Simulation summary

formula	space group	case	experimental value	method	remark	result
Be2B2O5	No. 8	-	-	r2SCAN	-	ρ_calc 3.04 g cm⁻³; energy above the convex hull of competing phases 116 meV per atom; cohesive energy 6.45 eV atom⁻¹
Y2BiSbTe2	P4/nmm	-	-	r2SCAN+rVV10	-	V/N 28.8 Å3/atom
LuCuZn2Te4	No. 160	-	-	r2SCAN+rVV10	-	shear modulus μ 25 GPa; Young's modulus (Y) 66 GPa
TeO2	No. 62	-	TeO2 (alpha-TeO2 (paratellurite), P41212): smallest direct gap 3.79 eV (powder, diffuse reflectance spectroscopy)	HSE06	-	theoretical smallest direct band-gap energy Eg,dir 4.43 eV
NaAu4Ga2	P21/c	(20-1) surface	-	r2SCAN+rVV10	-	surface formation energy 0.96 J/m2
BaBi7O	No. 164	-	-	r2SCAN	-	B0 26 GPa
Cs9Sc(BO3)4	No. 5	-	-	r2SCAN	-	magnetic moment per atom 0.00 μ_B/atom
MnNb2O6	No. 60	-	-	r2SCAN+U	-	magnetic moment per atom 0.00 μ_B/atom
BaIn2Te4	No. 66	-	-	r2SCAN+rVV10	-	B0 24 GPa
InSiAsS	No. 160	-	-	r2SCAN+rVV10	-	shear modulus μ 22 GPa; Young's modulus (Y) 54 GPa
TaWB2	No. 119	-	-	r2SCAN	-	minimum over directions of the r2SCAN phonon-limited resistivity ρ at room temperature 13.89 micro-ohm cm; ρ_max/ρ_min over crystal directions in r2SCAN 1.43; ρph(77 K) from Ziman's formula with r2SCAN 1.74 micro-ohm cm; phonon-limited temperature coefficient of resistivity α (r2SCAN, 300 K) 0.420 % per K; Drude relaxation time at room temperature (r2SCAN) 12.1 fs; unscreened plasma frequency ωp from the r²SCAN functional 5.13 eV
BaSr3Zn4Sn19	No. 160	temperature: 300	-	Boltzmann equation in r2SCAN	-	Tr(κL)/3 at room temperature from DFT (r2SCAN) and the Boltzmann transport equation 0.28 W/(m·K); worst-direction phonon thermal conductivity kph at room temperature (Boltzmann transport, r2SCAN) 0.28 W/(m·K); lattice thermal conductivity anisotropy ratio κ_max/κ_min at room temperature (BTE, r2SCAN) 1.09; average phonon linewidth-to-frequency ratio at room temperature from the Boltzmann transport equation with r2SCAN 6.90 %; wave-like tunneling fraction of the lattice thermal conductivity at room temperature from the Boltzmann transport equation with r2SCAN 55.00 %
Lu5Y5Ni4Pt4Ag2Sn2Sb8	No. 82	temperature: 300	-	Boltzmann equation in PET-MAD, on a structure that the potential relaxed and DFT didn't	-	average κL at room temperature (MLIP, BTE) 1.82 W/(m·K); lattice thermal conductivity along the most conductive direction at room temperature from the Boltzmann transport equation with a machine-learned potential 1.96 W/(m·K); lowest directional lattice thermal conductivity at room temperature from the Boltzmann transport equation with a machine-learning interatomic potential 1.74 W/(m·K); anisotropy factor κ_lat(max)/κ_lat(min) at room temperature from the BTE with MLIP force constants 1.13; mean lattice contribution to the thermal conductivity at room temperature with all elements monoisotopic (Boltzmann equation, machine-learnt potential) 1.82 W/(m·K); mean frequency-normalised phonon linewidth at room temperature from MLIP-based Boltzmann transport 1.20 %
Na3C4S	Immm	-	-	r2SCAN	-	Allen–Dynes logarithmic average frequency 33.0 meV; λL (clean limit, r2SCAN) 69 nm; r2SCAN superconducting coherence length in the clean limit 73 nm; relative spread of the superconducting gap Δk across the Fermi surface in r2SCAN 61 %; λ⟨ω²⟩ (r2SCAN) 4828 meV²
KCu4S3	P4/mmm	(101) surface	-	r2SCAN	-	work function Φ 3.93 eV
LiAg11Au4	No. 139	(111) face	-	r2SCAN	-	surface formation energy 0.92 J/m2
HfIr6InB	F-43m	-	-	r2SCAN	-	ρ_calc 18.51 g cm⁻³; cohesive energy 6.94 eV atom⁻¹; DOS at EF 0.318 per eV per atom
tetragonal BaTiO3	-	-	-	r2SCAN+rVV10 with independent particles and HSE06's gap, at 589 nm	-	birefringence at 589 nm (if below the direct band gap) 0.063; refractive index at 589 nm (for photon energies below the direct gap) 2.33
SrSe3	No. 29	-	-	HSE06	-	theoretical smallest direct band-gap energy Eg,dir 1.41 eV
TiNbSi2Te2	P4mm	-	-	r2SCAN+rVV10	-	magnetic moment per atom 0.00 μ_B/atom
NaBa4Y3Al4O15	P63mc	temperature: 300	-	Boltzmann equation in PET-MAD, on a structure that the potential relaxed and DFT didn't	-	relative weight of the Wigner coherence term in κ_lat at room temperature (BTE with an ML interatomic potential) 27.35 %; MLIP-BTE ratio of four-phonon to total scattering for heat-conducting modes at room temperature 4.3 %; phonon MFP at 50% of cumulative κL at room temperature from the Boltzmann transport equation with an MLIP 24.9 nm; aa component of the lattice thermal conductivity tensor at room temperature (phonon Boltzmann equation, ML interatomic potential) 1.79 W/(m·K); lattice thermal conductivity along the b axis at room temperature from the Boltzmann transport equation with a machine-learning potential 1.79 W/(m·K); κph ∥ c (300 K, BTE, ML potential) 2.37 W/(m·K)
PtSnSe	No. 198	temperature: 300	-	Boltzmann equation in PET-MAD, on a structure that the potential relaxed and DFT didn't	-	relative weight of the Wigner coherence term in κ_lat at room temperature (BTE with an ML interatomic potential) 0.84 %; MLIP-BTE ratio of four-phonon to total scattering for heat-conducting modes at room temperature 3.1 %; phonon MFP at 50% of cumulative κL at room temperature from the Boltzmann transport equation with an MLIP 111.1 nm; aa component of the lattice thermal conductivity tensor at room temperature (phonon Boltzmann equation, ML interatomic potential) 10.93 W/(m·K); lattice thermal conductivity along the b axis at room temperature from the Boltzmann transport equation with a machine-learning potential 10.93 W/(m·K); κph ∥ c (300 K, BTE, ML potential) 10.93 W/(m·K)
InGeS	No. 166	-	-	r2SCAN+rVV10	-	magnetic moment per atom 0.00 μ_B/atom
Cu3Ta2O8	No. 2	-	-	r2SCAN	-	heat of formation -1.98 eV atom⁻¹
FeSbO3	Cm	-	-	r2SCAN+U	-	ρ_calc 5.47 g cm⁻³; energy above the convex hull of competing phases 73 meV per atom
Cu13Al2SnS16	No. 121	(112) face	-	r2SCAN	-	surface formation energy 0.62 J/m2
YSb3Se6	No. 31	(010) face	-	r2SCAN	-	surface formation energy 0.10 J/m2
Sm2Pt2O7 pyrochlore	-	temperature: 300	-	r2SCAN	-	highest principal lattice thermal conductivity (LTC) at room temperature from an r2SCAN phonon BTE calculation 16.31 W/(m·K); average LTC at room temperature excluding isotope scattering, from r2SCAN Boltzmann transport calculations 16.59 W/(m·K); four-phonon scattering fraction for heat-carrying modes at room temperature from the Boltzmann transport equation with r2SCAN 5.0 %; mean free path above which phonons carry half of the heat at room temperature (Boltzmann transport, r²SCAN) 208.6 nm; κL along a at room temperature (BTE, r2SCAN) 16.31 W/(m·K); lattice thermal cond. κ_latt ∥ b (T = 300 K, r2SCAN, Boltzmann eq.) 16.31 W/(m·K)
MgHgZn2Se4	I-42m	-	-	r2SCAN+rVV10	-	highest principal lattice thermal conductivity (LTC) at room temperature from an r2SCAN phonon BTE calculation 2.58 W/(m·K)
AlWOF5	No. 87	-	-	r2SCAN+U	the magnetic order is undecided	magnetic moment per atom 0.25 μ_B/atom
Na3NbO4	No. 15	-	-	r2SCAN+rVV10	-	heat of formation -2.47 eV atom⁻¹
Ba3SrCa3	R3	-	-	r2SCAN	-	√⟨v_F²⟩ 1.26 10⁵ m/s; intraband plasma frequency for a-axis polarisation 0.77 eV; plasma energy along the b direction 0.77 eV; c-axis plasma energy ħω_p 0.73 eV